First-principles data

[DFT-HSE06] WMnAs (space group #129) (remark: not the ground state): computed VBM–CBM gap = 0.0 eV
[r2SCAN+D3(BJ)] C10F4N4S4 (space group #14): average electron effective mass = 4.75 m_e
[rMS-RPBEl] Rb2CoF4 (space group #139), spins ferromagnetic (remark: doubtful: it includes the strain energy of another functional's geometry): formation energy = -2.2 eV/atom
[DFT-r2SCAN] Nb2Cr4Mo3 (space group P-3m1): atomic volume = 14 Å^3/atom
[MACE-MPA-0+D3(BJ) (machine-learned potential)] Mg4MnCd3S4Te4 (space group #8): atomic volume = 28 Å^3/atom
[rev-vdW-DF2] mitrofanovite Pt3Te4 (space group #166): atomic volume = 24 Å^3/atom [measured: volume = 23.21 Å³/atom (diffraction)]
[OFR2] Sb2CuTe4 (space group P3m1), on the lattice of Sb2AgTe4: average DOS within approximately ±0.2 eV of the Fermi level = 0.485 states/eV per atom
[vdW-DF-C09] CaCdMo2O8 (space group I-4) (remark: doubtful): hole eff. mass (directional harmonic avg.) = 2.219 m_e
[DFT-PBEsol] Co4PdFe (space group #8): average DOS within approximately ±0.2 eV of the Fermi level = 1.047 states/eV per atom, spin polarization P close to the Fermi level = -69.54 %, largest atomic spin magnetic moment = 2.546 μB
[DFT-r2SCAN] Li2PbI4 (space group #74): Voigt–Reuss–Hill shear modulus = 8.91 GPa, aggregate Young's modulus Y (VRH) = 23.30 GPa, ν (Hill average) = 0.308, polycrystalline longitudinal elastic wave velocity vl = 2.594 km s⁻¹, transverse acoustic velocity vT in polycrystalline form = 1.366 km s⁻¹
[rVV10] C34H22S4 (space group #12), at 1 GPa: hole eff. mass (directional harmonic avg.) = 1.017 m_e
[DFT-r2SCAN] ScTiN2 (space group #123): atomic volume = 10 Å^3/atom
[DFT-r2SCAN] Sr3Ge2O7 (space group #139), +3% uniaxial strain along [110]: average Poisson strain = -0.548 %
[SevenNet-l3i5 (machine-learned potential)] La2ZrSn2 (space group #71) (remark: without LO-TO splitting): maximum zone-center phonon frequency (no LO-TO splitting) = 145 cm-1
[DFT-PBEsol] Cs2NiTeO6 (space group #164): computed Eg (direct) = 1.576 eV
[PET-OMat-S (machine-learned potential)] Zn6STe5 (space group P3m1), +1.5% biaxial strain in the (10-10) plane: elastic strain energy = 3.218 meV/atom, average in-plane stress (σxx + σyy)/2 (tensile > 0) = 1.232 GPa
[PET-MAD-S 1.6+D3(BJ) (machine-learned potential)] Cd4ZnS5 (space group I-4m2): B0 = 65 GPa
[vdW-DF-cx] LiIr2AgO6 (space group R3): average DOS within approximately ±0.2 eV of the Fermi level = 0.627 states/eV per atom
[DFT-r2SCAN] Ti7AlN2 (space group #225): average DOS within approximately ±0.2 eV of the Fermi level = 0.997 states/eV per atom, Voigt–Reuss–Hill shear modulus = 76.79 GPa, aggregate Young's modulus Y (VRH) = 200.5 GPa, second-order elastic constant C11 = 265.6 GPa, second-order elastic constant C12 = 124.8 GPa, second-order elastic constant C44 = 81.37 GPa
[DFT-r2SCAN] ordered Hf0.2Zr0.8N (space group #139), +2.25% biaxial strain in the (110) plane: a = 3.254 Å, lattice parameter c = 23.39 Å, theoretical density = 8.227 g/cc, average nearest-neighbor distance = 2.266 Å, minimum first-shell coordination distance d_min of Zr = 2.266 Å, longest Zr–neighbour distance in the first coordination sphere = 2.375 Å
[WC] ordered In0.6Al0.4Sb0.6As0.4 (space group #8) (remark: doubtful: it includes the strain energy of another functional's geometry): formation energy = -0.2 eV/atom
[PBEsol+DMFT] FeGe4O4 (space group #72): largest long-lived d-shell local moment in the paramagnetic state = 0.168 μB, instantaneous d-shell moment (maximum over sites) = 1.578 μB
[DFT-PBEsol] MgScPdNi (space group #216): B0 = 111 GPa
[DFT-r2SCAN] SrPd2In (space group #194): average DOS within approximately ±0.2 eV of the Fermi level = 0.462 states/eV per atom
[DFT-PBEsol] half-Heusler TiCoSb: a = 5.817 Å, theoretical density = 7.711 g/cc, average nearest-neighbor distance = 2.519 Å [measured: a = 5.883 Å (C1b half-Heusler, X-ray powder diffraction)]
[DFT (LDA)] TiNb4 (space group #12): average DOS within approximately ±0.2 eV of the Fermi level = 1.501 states/eV per atom
[WC] InGeTe2 (space group #74) (remark: doubtful: it includes the strain energy of another functional's geometry): formation energy = -0.2 eV/atom
[DFT-PBEsol] Ru2BiO6 (space group #162), +2% biaxial strain in the (0001) plane (remark: doubtful: the average over energy may be far from the value at the Fermi level itself, and can even change the other way): average DOS within approximately ±0.2 eV of the Fermi level = 0.751 states/eV per atom
[SevenNet-0 (machine-learned potential)] LaHfSbO6 (space group P312), +1% biaxial strain in the (11-20) plane, other dimensions held: elastic strain energy = 2.441 meV/atom, average in-plane stress (σxx + σyy)/2 (tensile > 0) = 2.616 GPa
[PET-OMat-S (machine-learned potential)] YCuSi (space group #129): lowest optical phonon frequency at Γ (imaginary shown as negative) = 113.2 cm-1
[r2SCAN-L] ordered InSb0.2As0.8 (space group #139): average DOS within approximately ±0.2 eV of the Fermi level = 0.556 states/eV per atom
[PET-OMat-S+D3(BJ) (machine-learned potential)] Mg2In2Se3Te2 (space group #164) (remark: without LO-TO splitting): maximum zone-center phonon frequency (no LO-TO splitting) = 297 cm-1